Computed values

Formula	Space group	Case	Theory	Remark	Cell volume per atom [Å^3/atom]	lab value
ordered NiS0.5Se0.5	P42/mcm	-	r2SCAN	-	17.0	-
Pb2SnS3	Amm2	-	rev-vdW-DF2	-	25.3	-
Ag2CoSnS4	I-4	-1% biaxial strain in the (001) plane	PBEsol	-	21.3	-
Mg2ZnHg3O6	C2/m	-	r2SCAN	-	13.4	-
RhPt3	Pm-3m	+2.4% biaxial strain in the (001) plane	r2SCAN	-	15.1	-
HfTaGe	I4/mmm	-	r2SCAN-L	-	18.3	-
PtCuO4	I41md	-	r2SCAN	doubtful	10.3	-
1T-titanium disulfide	-	-	SCAN+rVV10	-	19.2	volume 19.14 Å³/atom (diffraction)
C12H4I4Se2S4	P-1	-	r2SCAN+rVV10	-	17.5	-
HgAsSb	P3m1	+1% biaxial strain in the (0001) plane	SevenNet-0+D3(BJ) (machine-learned potential)	-	24.7	-
HfTiAs	P-62m	-	r2SCAN	-	17.2	-
Ru2Ge3	C2/c	-	PBEsol	doubtful: it relaxed to a cell whose proportions differ from the given one's by over 8%	16.7	Ru2Ge3 (Pbcn): volume 14.68 Å³/atom (diffraction)
Pb4CdSe2Te3	R3m	-	PBEsol	-	38.8	-
Fe6GaGe	P-6m2	-1% biaxial strain in the (0001) plane	PET-OMat-S (machine-learned potential)	-	11.9	-
Sc4N2Te3	Pnma	+1.5% uniaxial strain along [100]	PBEsol	-	22.0	-
Bi3SbTe6	R-3m	at 2 GPa	GFN1-xTB (tight binding)	-	29.0	-